Calculated properties

[DFT (r2SCAN)] Ta₂AlC MAX phase, under biaxial strain of -1.2% in the (10-10) plane: volume per atom = 14 A^3/atom
[MACE-MPA-0 (machine-learned potential)] TiCoSi in P-62m: volume per atom = 13 A^3/atom
[PET-OMat-S (machine-learned potential)] Sr₂AuAl in No. 160: volume per atom = 36 A^3/atom
[DFT (LDA)] ReMoS₃Te in No. 156: volume per atom = 18 A^3/atom
[DFT (r2SCAN)] ordered In₀.₅Ga₀.₅As₀.₇₅Sb₀.₂₅ in No. 156: volume per atom = 27 A^3/atom
[SevenNet-l3i5 (machine-learned potential)] YTaGa in P4/nmm: volume per atom = 22 A^3/atom
[DFT (r2SCAN)] SrBi₂S₄ in No. 63: volume per atom = 26 A^3/atom
[SOGGA] Y₃Au₂ in No. 65: volume per atom = 25 A^3/atom; vs experimental value: Y3Au2 (P4/mbm): volume 25.38 Å³/atom (293 K, diffraction)
[PET-OMat-S (machine-learned potential)] KAuC2 in P42/mmc, -1.2% biaxial strain in the (001) plane: volume per atom = 26 A^3/atom
[SevenNet-0 (machine-learned potential)] AgSbO₃ in No. 12: volume per atom = 15 A^3/atom; vs experimental value: AgSbO3 (Fd-3m): volume 13.44 Å³/atom (298 K, diffraction)
[PET-OMAD-S+D3(BJ) (machine-learned potential)] InAl₂BN₄ in No. 111, at 5 gigapascals: volume per atom = 10 A^3/atom
[OFR2] α-B in R-3m, +1.2% biaxial strain in the (0001) plane: volume per atom = 7 A^3/atom; vs experimental value: unstrained B (R-3m): volume 7.32 Å³/atom (diffraction)
[DFT (r2SCAN)] LiScNiSi in No. 216, under biaxial strain of -1.2% in the (001) plane: volume per atom = 13 A^3/atom
[DFT (r2SCAN)] Ta2Al3Pb in Fmmm: volume per atom = 22 A^3/atom
[hybrid DFT (HSE06)] BeZn2SeTe2 in P3m1: volume per atom = 25 A^3/atom
[rev-vdW-DF2] FePt2Ni in P4/mmm, -0.75% uniaxial strain along [001]: volume per atom = 13 A^3/atom
[DFT-PBEsol] Cs₂TlCl₃ in No. 71, under biaxial strain of -1.5% in the (001) plane: volume per atom = 37 A^3/atom
[optB86b-vdW] Y₆ZnAg in No. 139: volume per atom = 27 A^3/atom
[DFT (r2SCAN)] TaWTi in No. 38: volume per atom = 17 A^3/atom
[DFT (r2SCAN)] SnPbSi₂O₈ in No. 65: volume per atom = 10 A^3/atom
[hybrid DFT (HSE06)] In₄Ga₂As₃PSb₂ in No. 1: volume per atom = 28 A^3/atom
[PET-OMat-S (machine-learned potential)] YScIn2N4 in P-42m: volume per atom = 16 A^3/atom
[DFT-PBEsol] α-cristobalite GeO₂ in No. 92, under biaxial strain of +2% in the (110) plane: volume per atom = 15 A^3/atom; vs experimental value: unstrained GeO2 (P42/mnm): volume 9.21 Å³/atom (diffraction)
[DFT (LDA)] Ca2Li2SeTeF2 in P4mm: volume per atom = 17 A^3/atom